Computed values

[revTPSS] Pt4B3 (C2/c, No. 15): density of states within about 0.4 eV of the Fermi energy = 0.235 states/eV per atom
[r²SCAN] TiCoNi2Al2 (Amm2), -1.6% uniaxial strain along [010]: atomic volume = 12.3 Å^3/atom
[r²SCAN] 3C-SiC (F-43m) (remark: doubtful: it includes the strain energy of another functional's geometry): energy per atom referenced to form 1 in space group P63mc = 0.01 meV/atom
[PBEsol] ordered Sc0.5In0.5N (P4/mmm, No. 123): modulus of rigidity (Hill average) = 120.8 GPa, E_Hill = 300.1 GPa, elastic stiffness constant C11 = 381.7 GPa, elastic stiffness constant C12 = 83.45 GPa, elastic stiffness constant C13 = 127.1 GPa
[LDA] B2 potassium bromide, under 4 GPa (remark: without LO-TO splitting): ω_max(Γ) = 146 cm^-1; vs experiment: KBr (Fm-3m): highest zone-centre phonon 115 cm⁻¹ (film, far-infrared transmission)
[r²SCAN] SnSi5 (P-6m2, No. 187): density of states within about 0.4 eV of the Fermi energy = 0.083 states/eV per atom
[SevenNet-l3i5 (machine-learned potential)] PtNiSi2 (Pmc21, No. 26), (100) biaxial strain, ε_∥ = +3%, ε_⊥ = 0: ΔE vs. the undeformed cell = 26.89 meV/atom, mean in-plane normal stress in the tension-positive convention = 9.842 GPa
[PBE] In3BN4 (Pm, No. 6) (remark: doubtful: it includes the strain energy of another functional's geometry): formation energy = 0.19 eV/atom
[MACE-MPA-0 (machine-learned potential)] Cd2SeTe (P3m1): lowest ω_opt(Γ) (< 0 if imaginary) = 31.19 cm^-1
[PET-OMAD-S (machine-learned potential)] PtCuOSe (R3m, No. 160), under biaxial strain of -1% in the (10-10) plane: atomic volume = 13.9 Å^3/atom
[SevenNet-0 (machine-learned potential)] ordered TiGe0.25Si1.75 (C2, No. 5), under +1.2% shear between [001] and [010]: ΔE vs. the undeformed cell = 0.286 meV/atom, σ_shear = 0.526 GPa
[PET-OMAD-S (machine-learned potential)] Ge2SSe (R-3m): elastic stiffness constant C44 = 58.94 GPa, VRH Poisson's ratio = 0.274, polycrystalline longitudinal sound velocity = 4.626 km/s, v_t (polycrystal) = 2.582 km/s, Debye temperature Θ_D from the average sound velocity = 314.0 K
[PBE] Al2ScTaO7 (Cmmm, No. 65): density = 5.369 g/cm3, nearest-neighbor distance averaged over all atoms = 1.936 Å, a = 6.634 Å, b = 9.898 Å, unit-cell parameter c = 3.692 Å, average nearest-neighbor distance at the 6-coordinate Al site = 2.076 Å
[PBE] ordered In0.5Al1.5O3 (Cm, No. 8), under biaxial strain of +0.5% in the (001) plane: maximum first-shell O–neighbour separation r_max = 2.206 Å, strain along the (001) plane normal = -0.264 %
[PBEsol] MnP-type platinum silicide: density = 12.44 g/cm3, nearest-neighbor distance averaged over all atoms = 2.421 Å, a = 5.585 Å, b = 3.607 Å, unit-cell parameter c = 5.913 Å, average nearest-neighbor distance at the 10-coordinate Pt site = 2.666 Å; vs experiment: density 12.47 g/cm³ (orthorhombic), a = 5.577, b = 3.587, c = 5.916 Å (diffraction, on the paper's own axes)
[PBE] ordered Hf0.5Ti0.5O2 (P-421m, No. 113), under biaxial strain of -0.8% in the (110) plane: strain along the (110) plane normal = 0.289 %